Calculated properties

As measured, unstrained C (R-3m) has a volume of 8.74 Å³/atom (diffraction).
Q: What does LDA give for rhombohedral graphite (C) (R3̄m) (+1.5% uniaxial strain along [11-20])?
A: The average volume per atom is 8.5 Å³/atom.

Task: estimate the PBEsol result for Au₂GaTe₃ (Cc).
Answer: DOS near EF (about ±0.4 eV) 0.374 states/eV per atom

Q: What does r2SCAN give for NbMoN₂ (R3̄m) (at 12 GPa)?
A: The average volume per atom is 10.1 Å³/atom.

Q: What does PET-MAD-S 1.6 (machine-learned potential) give for CaLiGa₃ (I4̄m2)?
A: The heat of formation is -0.48 eV atom⁻¹.

Task: estimate the OFR2 result for NbNi₂Al (P4/mmm) (on the lattice of NbPd2Al).
Answer: DOS near EF (about ±0.2 eV) 0.875 states/eV per atom and mean Fermi speed 3.621 10⁵ m/s

Q: What does r2SCAN give for Cd₂Hg₂Te₃S (P1) (-1% uniaxial strain along [001])?
A: The ΔE vs. the undeformed cell is 0.260 meV atom⁻¹ and the uniaxial stress (+ tensile, − compressive) is -0.228 GPa.

Task: estimate the rVV10 result for CoSeCl (C2/m).
Answer: average volume per atom 19.3 Å³/atom

Q: What does vdW-DF3-opt2 give for TiTa₄Cr₅ (P4/mmm)?
A: The calculated energy gap is 0.00 eV.